compound  symmetry  system  method  remark  highest zone-center phonon frequency [cm-1]  measured
ordered Ta₀.₇₅Nb₀.₂₅  Fm3̄m  -  GGA-PBE  without LO-TO splitting  182  -
WMo  Cmmm  -4.5% biaxial strain in the (001) plane  GGA-PBEsol  without LO-TO splitting  248  -
Al3B4N7  Cm  -  rVV10  without LO-TO splitting  1277  -
MgZnPI  P3m1  +0.8% biaxial strain in the (0001) plane  AM05  without LO-TO splitting  392  -
AgCo2  P-3m1  -  r²SCAN  without LO-TO splitting  260  -
zinc-blende AlAs  F4̄3m  +0.75% uniaxial strain along [111]  GGA-PBEsol  without LO-TO splitting  352  unstrained AlAs (zinc blende, F-43m): highest zone-centre phonon = 363 cm⁻¹ (Raman)
L10 NiCo  -  -  GGA-PBEsol  without LO-TO splitting  279  -
Tl  P63/mmc  +0.5% biaxial strain in the (0001) plane  GGA-PBEsol  doubtful: the k-mesh, or the interpolation on it, may be too coarse; without LO-TO splitting  87  -
CsCl-type LaHg  Pm3̄m  +3% biaxial strain in the (001) plane  PBEsol+SOC  without LO-TO splitting  79  -
InBNAs  P6̄m2  -  DFT-LDA  without LO-TO splitting  745  -
Li₂PbNAs  P4/mmm  -0.5% biaxial strain in the (001) plane  MACE-MPA-0 (machine-learned potential)  without LO-TO splitting  503  -
hcp Fe  -  -  EAM (force field)  without LO-TO splitting  251  -
ordered Sn₀.₂₅Si₀.₇₅O₂  Fmm2  -  rigid-ion Morse (force field)  without LO-TO splitting  1058  -
Ti₃VGe₄Si₄  Imm2  -  MACE-MPA-0 (machine-learned potential)  without LO-TO splitting  270  -
Ag₄CuAuIn₂  Pmm2  -  SevenNet-0 (machine-learned potential)  without LO-TO splitting  147  -
Sn₂HfTiO₆  Amm2  on the lattice of Pb2HfTiO6  GGA-PBEsol  without LO-TO splitting  705  -